Calculated properties

Mg2VO2(BO3) [#55]
functional: r2SCAN+U
energy above hull: 0.0 meV/atom
density: 3.70 g/cm³

copper palladium oxide CuPdO3 [#36]
functional: r2SCAN
calculated whole band gap of the insulating spin: 0.39 eV

CuGa2Te3I [#8]
functional: r2SCAN+rVV10
band centre from the valence band top (filled shells, Te 5s): -11.61 eV
electrons per atom (filled shells, Te 5p): 4.3
band centre from the valence band top (filled shells, Te 5p): -3.15 eV
electrons per atom (filled shells, I 5p): 5.2
band centre from the valence band top (filled shells, I 5p): -3.26 eV

barium bismuth aluminum sulfide Ba2BiAlS5 [#62]
functional: r2SCAN+rVV10
formation energy: -1.68 eV per atom

Ti-Nb-Fe compound Ti5NbFe4 [#123]
functional: r2SCAN
bulk modulus: 187 GPa

La8C3NCl4 [#166]
functional: r2SCAN
states at the Fermi level per eV per atom of its element (La 5d): 0.66
states at the Fermi level per eV per atom of its element (La 4f): 0.075
states at the Fermi level per eV per atom of its element (C 2p): 0.049
states at the Fermi level per eV per atom of its element (N 2p): 0.019
states at the Fermi level per eV per atom of its element (Cl 3p): 0.027

Si(PO4)(OH) [C2/c]
functional: r2SCAN
hole mass (at 9° from [10−1]): 1.3 m_e
hole mass (along b): 2.5 m_e
hole mass (at 9° from [101]): 3.0 m_e

HgTlAt [#129]
functional: r2SCAN+rVV10
formation energy: -0.36 eV per atom

TlSnCl3 (thallium tin trichloride) [#63]
functional: r2SCAN+rVV10
volume: 29.0 Å³ per atom

CsGaHP3O10 [#13]
functional: r2SCAN
volume: 14.5 Å³ per atom
observed: volume 14.36 Å³/atom (295 K, diffraction)

V3O2F6 [P-1]
functional: r2SCAN+U
formation energy: -2.97 eV per atom

barium manganese selenide BaMnSe3 [#15]
functional: r2SCAN+rVV10
elastic constant (C44): 0.6 GPa
elastic constant (C55): 10.3 GPa
elastic constant (C66): 22.6 GPa
elastic constant (C15): -0.1 GPa
elastic constant (C25): -0.2 GPa
elastic constant (C35): 10.4 GPa

K3(AsF6)Cl2 [#12]
functional: r2SCAN + spin-orbit coupling
valence spin splitting: 0.00 meV
valence spin splitting coefficient α: 0.00 eV Å
conduction spin splitting: 0.00 meV
conduction spin splitting coefficient α: 0.00 eV Å

uranium iron phosphide UFe2P2 [#139]
functional: r2SCAN
states at the Fermi level: 0.72 per eV per atom

Sr7Hf(BO3)6 [#148]
functional: GW (G0W0@r2SCAN)
calculated band gap: 7.31 eV

Ba2RhPd3Ge4 [P-4m2]
functional: r2SCAN
resistivity times mean free path along worst axis: 45.9 ×10⁻¹⁶ Ω m²

VP3O9 [P212121]
functional: r2SCAN+U
electron effective mass: 23.00 electron masses

nickel vanadium sulfide NiV2S6 [#12]
functional: r2SCAN+rVV10
unscreened plasma energy of free electrons: 2.14 eV
least unscreened plasma energy over polarisations: 0.43 eV
lowest plasmon: 7.47 eV
sunlight absorbed by an opaque piece: 60 %
daylight through a 10 nm film: 35 %
width of hyperbolic range: 0.10 eV

AuIBr [#2]
functional: r2SCAN+rVV10
field gradient Vzz (I): -69.3 ×10²¹ V/m²
field gradient's asymmetry (I): 0.21
quadrupole coupling size (I): 1153 MHz
highest NQR line (I): 343 MHz
field gradient Vzz (Br): 33.7 ×10²¹ V/m²
field gradient's asymmetry (Br): 0.96

calcium lanthanum scandium selenide Ca2LaScSe4 [#10]
functional: r2SCAN+rVV10
reflectance (450 nm): 11 %
reflectance (550 nm): 11 %
reflectance (633 nm): 12 %
reflectance (650 nm): 12 %

C20H34N4O8Pd [#2]
functional: r2SCAN+rVV10
energy above hull: 258 meV/atom
cohesive energy: 4.42 eV/atom
density: 1.71 g/cm³

Ba-Sr-In compound BaSr2In [#71]
functional: r2SCAN
resistivity times mean free path along worst axis: 32.1 ×10⁻¹⁶ Ω m²
spin polarisation of current: -10 %

CuMn7(PO4)12 [#1]
functional: r2SCAN+U
volume: 11.4 Å³ per atom

Pd-Pt-Ag compound Pd6PtAg [#225]
functional: r2SCAN
remark: metallic, and in good metals electrons carry most of the heat
electronic thermal conductivity by Wiedemann Franz at 300 K: 65 W/(m K)
bulk over shear modulus: 3.12
longitudinal sound speed: 4.48 km/s
transverse sound speed: 2.12 km/s
mean sound speed: 2.39 km/s
Debye temperature: 287 K
minimum lattice thermal conductivity: 0.79 W/(m K)

barium copper gallium phosphide BaCu5GaP2 [#123]
functional: r2SCAN
mean Bader basin volume (Ba): 25.5 Å³
mean Bader basin volume (Cu): 12.5 Å³
mean Bader basin volume (Ga): 14.1 Å³
mean Bader basin volume (P): 22.0 Å³

Y3BC3 [#63]
functional: r2SCAN
plasma frequency: 1.53 eV
rms Fermi velocity: 3.83 ×10⁵ m/s
resistivity times mean free path: 83.2 ×10⁻¹⁶ Ω m²
lowest plasma frequency: 1.49 eV
highest plasma frequency: 1.57 eV
resistivity times mean free path along best axis: 82.3 ×10⁻¹⁶ Ω m²

Hf-Zr-Mn-Bi compound Hf3Zr3MnBi2 [#189]
functional: r2SCAN
quadrupole coupling size (Zr): 31.2 MHz
highest NQR line (Zr): 8.74 MHz
field gradient Vzz (Mn): 2.48 ×10²¹ V/m²
field gradient's asymmetry (Mn): 0.10
quadrupole coupling size (Mn): 19.8 MHz
highest NQR line (Mn): 5.92 MHz

scandium tin sulfide Sc2SnS4 [#63]
functional: r2SCAN
formation energy: -1.67 eV per atom

Y-Nb-Ru compound YNb2Ru3 [#123]
functional: r2SCAN
nearest neighbours (Nb–Ru): 2.64 Å
nearest neighbours (Y–Ru): 3.09 Å

Ni-Rh-Zn-Al compound NiRh4ZnAl2 [#123]
functional: r2SCAN
states at the Fermi level per eV per atom of its element (Ni 3d): 0.90
states at the Fermi level per eV per atom of its element (Rh 4d): 0.37
states at the Fermi level per eV per atom of its element (Zn 3d): 0.010
states at the Fermi level per eV per atom of its element (Al 3p): 0.10

Ba-Co-Sn compound BaCo2Sn8 [#66]
functional: r2SCAN
mean Bader basin volume (Ba): 28.8 Å³
mean Bader basin volume (Co): 14.4 Å³
mean Bader basin volume (Sn): 26.8 Å³

Cu3AsS3 [#15]
functional: r2SCAN
hole mass (along b): 0.77 m_e
hole mass (at 4° from the normal to the bc plane): 1.3 m_e
hole mass (at 4° from c): 3.6 m_e